Computed values

According to PBE, rhombohedral PbSnSeTe in R3m has a heat of formation of -0.4 eV atom⁻¹.
According to PBE, WNb3C2N2 in Pm (remark: doubtful: it includes the strain energy of another functional's geometry) has a heat of formation of -0.7 eV atom⁻¹.
At the MACE-MPA-0 (machine-learned potential) level, orthorhombic magnesium orthostannate (Mg2SnO4) in Pbam shows a heat of formation of -2.4 eV atom⁻¹.
According to PBE+U, orthorhombic Mn6O11F in Amm2 has a heat of formation of -1.9 eV atom⁻¹.
According to PBE, tetragonal Sc2Y2AlN5 in I4mm has a heat of formation of -1.5 eV atom⁻¹.
At the TPSS level, orthorhombic PtAuCu2Zn4 in Pmmm (remark: doubtful: it includes the strain energy of another functional's geometry) shows a heat of formation of -0.2 eV atom⁻¹.
According to PBE+D3(BJ), orthorhombic W3ZrS6Se2 in Imm2 has a heat of formation of -0.9 eV atom⁻¹.
At the SCAN level, Mn2P2S3Se3 in R3 (remark: doubtful: it includes the strain energy of another functional's geometry) shows a heat of formation of -0.6 eV atom⁻¹.
According to PET-OMat-S (machine-learned potential), C15 ZrFe2 in Fd-3m has a heat of formation of -0.3 eV atom⁻¹. In the lab, it shows a formation enthalpy of -75 kJ/mol (298.15 K, value recommended from a review of earlier thermodynamic measurements).
According to rev-vdW-DF2, SnMoS4 in P-3m1 has a heat of formation of -0.5 eV atom⁻¹.
At the PBE level, tetragonal VZrCN in P4/mmm (remark: doubtful) shows a heat of formation of -0.9 eV atom⁻¹.
According to r2SCAN+rVV10, monoclinic MgNiO2 in C2/m (remark: doubtful: it includes the strain energy of another functional's geometry) has a heat of formation of -2.1 eV atom⁻¹.
At the BLYP level, rhombohedral AlB3N2P2 in R3m (remark: doubtful: it includes the strain energy of another functional's geometry) shows a heat of formation of -0.6 eV atom⁻¹.
At the PBE level, Co2NiSi6 in P-3m1 shows a heat of formation of -0.4 eV atom⁻¹.
At the PBEsol level, rhombohedral InGa3O6 in R-3 shows a heat of formation of -1.9 eV atom⁻¹.
According to PBEsol, orthorhombic NaNbWO6 in Imma has a heat of formation of -2.3 eV atom⁻¹.
According to PBEsol, monoclinic MgZn3O4 in C2/m (remark: doubtful: it includes the strain energy of another functional's geometry) has a heat of formation of -1.8 eV atom⁻¹.
At the RPBE level, M-type lutetium tantalate shows a heat of formation of -3.1 eV atom⁻¹.
According to PET-MAD-S 1.6 (machine-learned potential), tetragonal Sn3C2Ge in I-4m2 has a heat of formation of 0.7 eV atom⁻¹.
According to LDA, monoclinic VPtS4 in P2/m (remark: doubtful: it includes the strain energy of another functional's geometry) has a heat of formation of -0.6 eV atom⁻¹.
At the PBEsol level, scheelite-type yttrium arsenate shows a heat of formation of -2.5 eV atom⁻¹.
At the r2SCAN+rVV10 level, rhombohedral MoReS4 in R3m (remark: doubtful: it includes the strain energy of another functional's geometry) shows a heat of formation of -0.7 eV atom⁻¹.
At the SevenNet-0 (machine-learned potential) level, orthorhombic Cu2AgF4 in Cmmm shows a heat of formation of -1.2 eV atom⁻¹.
According to PBEsol, monoclinic In3P2As in Cm has a heat of formation of -0.2 eV atom⁻¹.
At the PBE level, tetragonal Sr2ScNbO6 in P4/mmm (remark: doubtful: it includes the strain energy of another functional's geometry) shows a heat of formation of -3.3 eV atom⁻¹.
At the PBE level, L12 lanthanum tristannide in Pm-3m shows a heat of formation of -0.6 eV atom⁻¹. When it is measured, the formation enthalpy is -242.8 kJ/mol (powder, direct calorimetry).
According to PBEsol, SiMo4Ge7 in Pm has a heat of formation of -0.3 eV atom⁻¹.
At the LDA level, trigonal Si2GeSn in P3m1 (remark: doubtful: it includes the strain energy of another functional's geometry) shows a heat of formation of 0.1 eV atom⁻¹.
At the PBE+U level, KBeMnF6 in P21/m shows a heat of formation of -3.1 eV atom⁻¹.
At the PET-OMAD-S (machine-learned potential) level, tetragonal SiPb in I-4m2 shows a heat of formation of 0.5 eV atom⁻¹.
At the PET-OMAD-S (machine-learned potential) level, tetragonal Pb5C2Ge3 in I-4m2 shows a heat of formation of 0.9 eV atom⁻¹.
At the PBE+D3(BJ) level, rhombohedral In3GaO6 in R32 (remark: doubtful: it includes the strain energy of another functional's geometry) shows a heat of formation of -1.6 eV atom⁻¹.